crystal & symmetry & system & experiment & theory & remark & result \\
\hline
YAl₃Ga₂N₆ & No. 156 & -1.2% biaxial strain in the (0001) plane & - & hybrid DFT (HSE06) & - & theoretical band gap Eg 1.48 eV \\
SrI₂ & No. 225 & -1.5% biaxial strain in the (001) plane & - & HSE06@PBE & - & theoretical band gap Eg 3.93 eV \\
cubic Mn3Ga & Fm-3m & -0.5% biaxial strain in the (001) plane & unstrained Mn3Ga (tetragonal DO22, I4/mmm): band gap 0 eV (a metal, no gap) & DFT (PBE) & not the ground state & theoretical band gap Eg 0.00 eV \\
SbVS₄ & No. 187 & - & - & DFT (LDA) & doubtful: it includes the strain energy of another functional's geometry & ΔEf -0.43 eV per atom \\
IrCo₂ & No. 164 & +1.2% uniaxial strain along [0001] & - & DFT (LDA) & not the ground state & atomic volume 11.6 Å^3/atom \\
Sr₂PdHgO₄ & No. 123 & - & - & DFT (PBE) & doubtful & N(E) within ~0.2 eV of EF 0.217 states/eV per atom \\
NaLiMn₄S₈ & No. 216 & +1% biaxial strain in the (110) plane, other dimensions held & - & DFT (PBEsol) & doubtful & N(E) within ~0.4 eV of EF 0.506 states/eV per atom; spin polarization around the Fermi energy -81.56 % \\
B₃N₂P & No. 44 & +3% shear strain between [001] and [100] & - & GW (G0W0@PBE) & - & theoretical band gap Eg 1.76 eV \\
KInBr₂ & No. 164 & - & - & DFT (PBEsol) & - & electron band mass 0.37 mₑ \\
TaMoSe₃Te & No. 156 & - & - & rev-vdW-DF2 & - & ΔEf -0.60 eV per atom \\
Y₂O₂Te & No. 139 & +2% biaxial strain in the (001) plane, other dimensions held & - & DFT (PBEsol) & - & ⟨dNN⟩ 2.487 Å; shortest O–X distance (X in the first shell) 2.244 Å; longest O–neighbour distance in the first coordination sphere 2.244 Å \\
NaCoF₄ & No. 65 & -0.5% biaxial strain in the (001) plane & - & DFT (PBE) & - & largest local magnetic moment (spin contribution) 3.195 μ_B \\
InVTe₄ & No. 10 & +0.75% biaxial strain in the (001) plane & - & PBE+D3(BJ) & - & N(E) within ~0.2 eV of EF 0.760 states/eV per atom; spin polarization around the Fermi energy 14.26 %; largest local magnetic moment (spin contribution) 0.994 μ_B; energy difference ΔE with respect to the unstrained lattice 0.454 meV per atom; mean in-plane stress (negative in compression) 0.407 GPa \\
Be₃CdO₄ & No. 121 & - & - & MACE-MPA-0 (machine-learned potential) & - & shear modulus (VRH average) 77.52 GPa; modulus of elasticity (Hill average) 200.9 GPa; C11 247.8 GPa; C12 131.6 GPa; C13 131.4 GPa; C33 199.9 GPa \\
Sc2AlAs3 & P-6m2 & - & - & DFT (PBEsol) & - & density 4.787 g cm⁻³; ⟨dNN⟩ 2.694 Å; length of lattice vector a 3.784 Å; unit-cell parameter c 9.556 Å; average nearest-neighbor distance at the 6-coordinate Sc site 2.719 Å \\
ScAlO₃ & No. 161 & - & ScAlO3 (Pnma): volume 9.30 Å³/atom (293 K, diffraction) & SevenNet-l3i5+D3(BJ) (machine-learned potential) & - & atomic volume 9.8 Å^3/atom \\